PBEsol run on orthorhombic ordered Mg0.4Zn0.6O (space group Imm2), -2% uniaxial strain parallel to [100] finished: volume per atom = 11.8 A^3/atom
MACE-MPA-0 (machine-learned potential) run on rhombohedral BaAl2HfO6 (space group R32), at 3 gigapascals finished: volume per atom = 11.0 A^3/atom
rev-vdW-DF2 run on orthorhombic ordered W0.25Mo0.75Te2 (space group Imm2), -1% uniaxial strain parallel to [100] finished: volume per atom = 25.2 A^3/atom
optB88-vdW run on tetragonal tungsten trisulfide (space group P-42_1m), at 1 gigapascals finished: volume per atom = 28.8 A^3/atom
PET-MAD-S 1.6+D3(BJ) (machine-learned potential) run on cubic germanium nitride (space group I-43d) finished: volume per atom = 11.1 A^3/atom
MACE-MPA-0 (machine-learned potential) run on In4Ga2P3As3 (space group Cm), -0.75% uniaxial strain along [001] finished: volume per atom = 26.0 A^3/atom
Stillinger-Weber (force field) run on Zn6S5Se (space group P3m1) finished: volume per atom = 20.3 A^3/atom
MACE-MPA-0 (machine-learned potential) run on trigonal ordered Mg0.5Zn0.5O (space group P3m1) finished: volume per atom = 12.3 A^3/atom
PBEsol run on rhombohedral IGZO (space group R3m), -1.5% uniaxial strain parallel to [0001] finished: volume per atom = 11.7 A^3/atom
PBEsol run on orthorhombic Ti2ZnSn (space group Pmmm), at 3 gigapascals finished: volume per atom = 16.3 A^3/atom
LDA run on BaCaHfTiO6 (space group I-4), -1.5% biaxial strain in the (001) plane finished: volume per atom = 12.1 A^3/atom
PBE+D3(BJ) run on cubic sodium selenoantimonate, +2.4% isotropic strain within the (001) plane finished: volume per atom = 25.5 A^3/atom [lab value: unstrained Na3SbSe4 (I-43m): volume 26.38 Å³/atom (diffraction)]
PBEsol run on orthorhombic ordered Hf0.5Ti0.5O2 (space group Pnc2) finished: volume per atom = 11.1 A^3/atom
PBEsol run on trigonal Ba2CrVS6 (space group P-3m1) finished: volume per atom = 21.0 A^3/atom
PBE+D3(BJ) run on hexagonal ordered AlSe0.5S0.5 (space group P-6m2) finished: volume per atom = 23.0 A^3/atom
PW91 run on trigonal Cs2PbSiO4 (space group P-3m1) finished: volume per atom = 17.8 A^3/atom
PBEsol run on monoclinic ordered Ta0.25Nb0.75S2 (space group P2/m) finished: volume per atom = 18.9 A^3/atom
PBE run on BaCu2O2 (space group I41/amd) finished: volume per atom = 17.0 A^3/atom [lab value: volume 16.48 Å³/atom (diffraction)]
PET-MAD-S 1.6 (machine-learned potential) run on triclinic Li2BiPF12 (space group P-1) finished: volume per atom = 12.1 A^3/atom
r²SCAN run on cubic PtHgSi (space group F-43m) finished: volume per atom = 19.5 A^3/atom
PBE run on hcp technetium (space group P6_3/mmc) finished: volume per atom = 14.6 A^3/atom [lab value: volume 14.30 Å³/atom (diffraction)]
PBEsol run on IrCoNi2Si4 (space group Pm), -1.2% biaxial strain in the (001) plane finished: volume per atom = 12.2 A^3/atom
PBE run on trigonal Cu2ScAlO4 (space group P-3m1) finished: volume per atom = 11.7 A^3/atom
SevenNet-l3i5 (machine-learned potential) run on cubic perovskite barium zirconate, Amm2 symmetry before relaxation finished: volume per atom = 15.4 A^3/atom [lab value: volume 14.73 Å³/atom (diffraction)]